- monoclinic Sr4AlSbO8 (C2/m): PET-MAD-S 1.6 (machine-learned potential) bulk modulus 123 GPa
- trigonal HfWN2 (P3m1): PET-OMat-S (machine-learned potential) bulk modulus 205 GPa
- tetragonal Sr2MnVO6 (P4/mmm): PET-OMat-S (machine-learned potential) bulk modulus 126 GPa
- tetragonal Ba2RuNbO6 (P4/mmm): MACE-MPA-0 (machine-learned potential) bulk modulus 155 GPa
- rhombohedral Al2NP (R3m): SevenNet-0 (machine-learned potential) bulk modulus 85 GPa
- monoclinic RbK5I6 (C2/m): MACE-MPA-0+D3(BJ) (machine-learned potential) bulk modulus 13 GPa
- WC-type HfS: MACE-MPA-0 (machine-learned potential) bulk modulus 164 GPa
- trigonal Mg3CdZn2S6 (P3m1): PET-OMat-S (machine-learned potential) bulk modulus 58 GPa
- orthorhombic YTaO4 (Cmmm): DFT-PBEsol bulk modulus 186 GPa
- rhombohedral ZnSiN2 (R3m): PET-MAD-S 1.6+D3(BJ) (machine-learned potential) bulk modulus 192 GPa
- rhombohedral CdCrS2 (R3m): PET-OMat-S (machine-learned potential) bulk modulus 58 GPa
- WMoSi4 (I41/amd): MACE-MPA-0 (machine-learned potential) bulk modulus 277 GPa
- monoclinic ordered In0.5GaAl0.5O3 (Cm): SevenNet-l3i5 (machine-learned potential) bulk modulus 146 GPa
- hexagonal Lu2ScAlO6 (P-6m2): MACE-MPA-0 (machine-learned potential) bulk modulus 162 GPa
- CsCl-type RhAl: DFT-PBEsol bulk modulus 213 GPa
- rhombohedral ordered MnS0.5Te0.5 (R-3m): PET-OMat-S (machine-learned potential) bulk modulus 51 GPa
- tetragonal SrAl2SnO6 (P4/mmm): rigid-ion Morse (force field) bulk modulus 196 GPa
- TaMoRu3Co3 (Pm): SevenNet-l3i5 (machine-learned potential) bulk modulus 247 GPa
- Ni: DFT-PBEsol bulk modulus 228 GPa; vs experiment: bulk modulus 186 GPa
- cubic ordered Sn0.5Si0.5O2 (F-43m): rigid-ion Morse (force field) bulk modulus 97 GPa
- hexagonal TaC (P63/mmc), relaxed from the NiAs structure type: MACE-MPA-0 (machine-learned potential) bulk modulus 353 GPa; vs experiment: TaC (Fm-3m): bulk modulus 330 GPa (298 K, isothermal)
- tetragonal AlAsO4 (I-4): DFT-PBEsol bulk modulus 22 GPa; vs experiment: AlAsO4 (trigonal, P3121): bulk modulus 36 GPa
- trigonal ordered Al0.5Ga0.5Bi (P3m1): PET-OMat-S (machine-learned potential) bulk modulus 36 GPa
- orthorhombic ordered Mg1.5Cd1.5MnO4 (Pmm2): SevenNet-l3i5 (machine-learned potential) (remark: not the ground state) bulk modulus 137 GPa